DFT results

SmBi₂O₄Cl (P4/mmm)
functional: PBEsol
average DOS within approximately ±0.4 eV of the Fermi level: 0.687 states/eV per atom
spin polarisation in the vicinity of the Fermi level: 99.06 %
maximum local spin moment: 4.964 μB

Ge₅Si₂C (Cm), neutral antisite germanium on the silicon sublattice (site 2 of 2), 32-atom cell
functional: r2SCAN
average DOS within approximately ±0.4 eV of the Fermi level: 0.055 states/eV per atom

KIrS₂ (P3̄m1), (112̄0) slab, 7.3 Å film
functional: PBEsol
EA: 3.14 eV

ZrAgZn₂ (Fm3̄m), (110) slab, 4.5 Å film
functional: r2SCAN
γ_surf: 1.25 J m⁻²

ScRh₃Si₇ (R3̄c)
functional: HSE06
average DOS within approximately ±0.4 eV of the Fermi level: 0.134 states/eV per atom

Nb₃Ga₂C (P4₁32), vanadium replacing niobium, 1 in 12
functional: r2SCAN
lattice constant a: 7.025 Å
mean distance between the dopant and its 2 nearest neighbours: 2.097 Å
per-atom volume change ΔV/V0: -1.390 %

L12 TaRh₃ (Pm3̄m), lead replacing rhodium, 1 in 24
functional: r2SCAN
substitution energy: 1.92 eV

ZrCrAlC (P6̄m2), (112̄0) slab, 6.1 Å film
functional: PBEsol+DMFT
long-time d-shell moment in the paramagnet (maximum over sites): 1.761 μB
max. instantaneous d moment: 2.550 μB

MgFe₂ (P6₃/mmc), (101̄0) slab, 12.4 Å film
functional: HSE06
remark: doubtful: it includes the strain energy of another functional's geometry
γ_surf: 1.21 J m⁻²

WPt₄ (I4/m)
functional: HSE06
remark: doubtful: it includes the strain energy of another functional's geometry
enthalpy of formation: -0.33 eV/atom

SrCuP (P6̄m2)
functional: PBEsol
Debye temperature (elastic): 379.0 K

MoSn₂ (I4/mcm), aluminum replacing tin, 1 in 16
functional: LDA
average DOS within approximately ±0.4 eV of the Fermi level: 0.469 states/eV per atom

MoCr, film, in (110) orientation,, about 10 Å thick, with W for the outermost Cr
functional: v2-sregTM
E_vac − EF: 5.05 eV

CdHgZn₆Te₈ (Cm), neutral tellurium vacancy (site 2 of 8), 32-atom cell
functional: HSE06
computed largest gap near EF: 1.560 eV
computed HOMO-LUMO energy gap ΔEHL: 1.560 eV

Sc2PdCu (Fm-3m), neutral O interstitial, 32-atom cell
functional: MS0
average DOS within approximately ±0.4 eV of the Fermi level: 0.607 states/eV per atom

1T-NbTe₂ (P3̄m1), 2D sheet, 1 layer
functional: r²SCAN+D3(BJ)
enthalpy of formation: -0.39 eV/atom

Li₂BaNb₂O₇ (I4/mmm), neutral niobium interstitial, 24-atom cell
functional: MVS
remark: doubtful
net spin magnetization integrated over the cell: 0.128 μB
maximum local spin moment: 0.060 μB

WAl₁₂ (Im3̄), rhodium replacing tungsten, 1 in 4
functional: rev-vdW-DF2
remark: doubtful: it includes the strain energy of another functional's geometry
substitution energy: -1.70 eV

W₃Mo₃Al₂ (Pmm2), vanadium replacing tungsten (site 1 of 2), 1 in 12
functional: HSE06
substitution energy: -0.51 eV

CsHf₂Br₉ (P2/c), sulfur replacing bromine (site 2 of 5), 1 in 36
functional: SOGGA
remark: doubtful: it includes the strain energy of another functional's geometry
substitution energy: 2.50 eV

Ba₄PI₅ (C2/m)
functional: PBEsol
remark: doubtful
hole effective mass (harmonic mean over directions): 2.809 m_e

Sc₃PdAg₃O₈ (C2/m), copper replacing silver (site 2 of 2), 1 in 6
functional: vdW-DF2
remark: doubtful: it includes the strain energy of another functional's geometry
substitution energy: -0.24 eV

AgBrCl, neutral silver vacancy in a sheet, 36-atom cell
functional: r2SCAN
thickness between the outermost atoms: 3.190 Å
average nearest-neighbor outward relaxation at the defect site: 0.026 Å
greatest distance moved by any host atom: 0.210 Å

Pd₂In (Pnma), (010) slab, 8.4 Å film
functional: HSE06
E_vac − EF: 4.35 eV

RhCo3N (Pm-3m), neutral Co-on-Rh antisite, 40-atom cell
functional: HSE06
net spin magnetization integrated over the cell: 55.53 μB
maximum local spin moment: 2.100 μB

Zr5Sb3Se (P63/mcm), P substituting for Se, 1 in 4
functional: r²SCAN+rVV10+SOC
average DOS within approximately ±0.4 eV of the Fermi level: 0.556 states/eV per atom

Sn₂SSe₃ (Pmn2₁)
functional: vdW-DF2
computed largest gap near EF: 0.307 eV
computed HOMO-LUMO energy gap ΔEHL: 0.307 eV

Al₃N₂As (P3m1), neutral interstitial lithium atom, 36-atom cell
functional: r2SCAN
greatest distance moved by any host atom: 1.355 Å

BaPdIn (P2₁3)
functional: PBEsol
atomic volume: 30.3 Å³/atom

LiUN2 (I41/amd), (001) surface, 13.8 Å film
functional: r2SCAN
E_vac − E_VBM: 1.97 eV

Ag₂BiO₃ (Pnn2)
functional: GW (G₀W₀@r²SCAN)
remark: doubtful
computed largest gap near EF: 1.528 eV
experiment: optical gap = 1.25 eV (roughly, at an unstated temperature, by spectroscopic ellipsometry, on a polycrystal)

tetragonal CsO2 (I4/mmm), (001) surface, 17.9 Å film
functional: PBEsol
E_vac − EF: 4.12 eV